Simulation summary

Within DFT-PBEsol, a sheet of InI (-1.6% biaxial strain in its plane) is found to have an electron affinity of 2.72 eV.
Within HSE06@PBE, LiInSe$_{2}$ [I4/mcm, tetragonal] is found to have a theoretical energy band gap of 1.99 eV. Experimentally, LiInSe2 (Pna21) has a band gap of 2.83 eV (300 K, UV-vis-NIR transmission).
Within vdW-DF, CaSi$_{2}$ [Fm$\bar{3}$m, cubic] is found to have a formation enthalpy of 0.39 eV/atom. In the lab, CaSi2 (6-layer polytype, R-3m) shows a formation enthalpy of -113.4 kJ/mol (powder, 298 K, Knudsen effusion mass spectrometry and microbalance).
Within MACE-MPA-0 (machine-learned potential), BaMnSb$_{2}$ [I4/mmm, tetragonal] (+0.75% uniaxial strain along [110]) is found to have a strain energy of 0.272 meV per atom and a tension-positive uniaxial stress of 0.376 GPa.
Within SevenNet-l3i5 (machine-learned potential), SrCaO2 [R-3m] is found to have a formation enthalpy of -2.82 eV/atom.
YInB$_{2}$N$_{4}$ [Pmmm, orthorhombic] was studied in DFT-PBEsol, where its atomic volume equals 10.5 A^3/atom.
Within PET-OMat-S (machine-learned potential), YScBN$_{3}$ [P3m1, trigonal] is found to have a lowest q = 0 optical phonon frequency ν$_{opt}$ (minus sign if imaginary) of -514.2 cm-1.
Within DFT-PBEsol, Hf$_{3}$Ti$_{3}$N$_{4}$O$_{6}$ [Cm, monoclinic] is found to have a formation enthalpy of -2.66 eV/atom.